Calculated properties

Compound; Symmetry; Case; observed; Functional; Remark; Result
monoclinic Ga2MgS2Se2; C2, no. 5; -; -; DFT-PBEsol; -; "lattice parameter along the a axis 7.832 Å; unit cell dimension b 10.40 Å; cell parameter along the c axis 5.526 Å; crystal density 3.931 g/cm^3; average distance from each atom to its closest neighbor 2.348 Å; angle between the a and c axes of the conventional cell 133.6 °"
monoclinic Ga2InO6Sc; Cm, no. 8; +2% equibiaxial strain in (001); -; DFT-PBEsol; -; "lattice parameter along the a axis 13.04 Å; unit cell dimension b 3.282 Å; cell parameter along the c axis 5.968 Å; crystal density 5.317 g/cm^3; average distance from each atom to its closest neighbor 1.931 Å; shortest O–X distance (X in the first shell) 1.862 Å"
rhombohedral Co9Ta2W; R3m, no. 160; -; -; DFT-PBEsol; -; "lattice parameter along the a axis 5.069 Å; cell parameter along the c axis 18.42 Å; crystal density 13.08 g/cm^3; average distance from each atom to its closest neighbor 2.451 Å; shortest Ta–X distance (X in the first shell) 2.535 Å; largest Ta–ligand distance in the first coordination shell 2.584 Å"
HfTi2C3; C2/m; -1% uniaxial strain along [100]; -; DFT-PBE; -; "lattice parameter along the a axis 10.32 Å; unit cell dimension b 3.161 Å; cell parameter along the c axis 8.907 Å; crystal density 7.814 g/cm^3; average distance from each atom to its closest neighbor 2.185 Å; shortest Ti–X distance (X in the first shell) 2.146 Å"
rhombohedral AgAuBr2O8; R3m, no. 160; -; -; PBE+D3(BJ); -; "lattice parameter along the a axis 6.418 Å; cell parameter along the c axis 26.30 Å; crystal density 3.147 g/cm^3; average distance from each atom to its closest neighbor 1.764 Å"
cubic Cu3HfRbSe4; P-43m, no. 215; -; -; DFT-PBEsol; -; "lattice parameter along the a axis 6.205 Å; crystal density 5.356 g/cm^3; average distance from each atom to its closest neighbor 2.551 Å"
trigonal ordered Si0.5Ge0.5; P3m1, no. 156; +3.6% strain applied along the [11-20] axis; -; DFT-PBEsol; -; "lattice parameter along the a axis 3.925 Å; cell parameter along the c axis 12.79 Å; crystal density 3.832 g/cm^3; average distance from each atom to its closest neighbor 2.387 Å; shortest Ge–X distance (X in the first shell) 2.404 Å; largest Ge–ligand distance in the first coordination shell 2.472 Å"
orthorhombic O6Pb2SbV; Pmm2, no. 25; -; -; DFT-PBEsol; -; "lattice parameter along the a axis 3.983 Å; unit cell dimension b 7.793 Å; cell parameter along the c axis 4.647 Å; crystal density 7.864 g/cm^3; average distance from each atom to its closest neighbor 2.004 Å"
tetragonal AsFeNa; P4/nmm, no. 129; -3% equibiaxial strain in (001); unstrained AsFeNa (tetragonal 111-type, P4/nmm): a = 3.947 Å; DFT-PBE; -; "lattice parameter along the a axis 3.836 Å; cell parameter along the c axis 7.196 Å; crystal density 4.823 g/cm^3; average distance from each atom to its closest neighbor 2.562 Å; shortest Na–X distance (X in the first shell) 2.938 Å; largest Na–ligand distance in the first coordination shell 3.268 Å"
tetragonal CoO4Ta; I4_1md, no. 109; -; -; PBE+U; -; "lattice parameter along the a axis 6.604 Å; cell parameter along the c axis 6.143 Å"
B2 HfCo; Pm-3m; at 4 GPa; HfCo (Pm-3m) at ambient pressure: a = 3.164 Å (diffraction); DFT-PBEsol; not the ground state; "lattice parameter along the a axis 3.088 Å; crystal density 13.39 g/cm^3; average distance from each atom to its closest neighbor 2.674 Å; shortest Co–X distance (X in the first shell) 2.674 Å; largest Co–ligand distance in the first coordination shell 2.674 Å; volume strain εV -2.223 %"
trigonal N6Nb3TaV2; P3m1, no. 156; -0.75% equibiaxial strain in (0001); -; DFT-r2SCAN; -; "lattice parameter along the a axis 2.870 Å; cell parameter along the c axis 16.85 Å; crystal density 8.923 g/cm^3; average distance from each atom to its closest neighbor 2.162 Å; shortest Ta–X distance (X in the first shell) 2.199 Å; largest Ta–ligand distance in the first coordination shell 2.200 Å"
tetragonal AlCaLaO4; I4mm, no. 107; +3% equibiaxial strain in (110); -; DFT-PBE; -; "lattice parameter along the a axis 3.757 Å; cell parameter along the c axis 12.74 Å; crystal density 4.990 g/cm^3; average distance from each atom to its closest neighbor 2.108 Å; shortest O–X distance (X in the first shell) 1.890 Å; largest O–ligand distance in the first coordination shell 2.381 Å"
HfZrO4; P-4m2; at 12 GPa; -; DFT-PBEsol; -; "lattice parameter along the a axis 3.518 Å; cell parameter along the c axis 5.028 Å; crystal density 8.903 g/cm^3; average distance from each atom to its closest neighbor 2.065 Å; shortest O–X distance (X in the first shell) 2.059 Å; largest O–ligand distance in the first coordination shell 2.070 Å"
monoclinic Al2N6Sc3Y; C2, no. 5; -2% equibiaxial strain in (001); -; DFT-PBE; -; "lattice parameter along the a axis 5.423 Å; unit cell dimension b 9.196 Å; cell parameter along the c axis 5.550 Å; crystal density 4.632 g/cm^3; average distance from each atom to its closest neighbor 2.123 Å; shortest N–X distance (X in the first shell) 2.033 Å"
tetragonal CoHfNiSi2; I-4m2, no. 119; -; -; DFT-PBEsol; -; "lattice parameter along the a axis 3.688 Å; cell parameter along the c axis 9.630 Å; crystal density 8.933 g/cm^3; average distance from each atom to its closest neighbor 2.356 Å"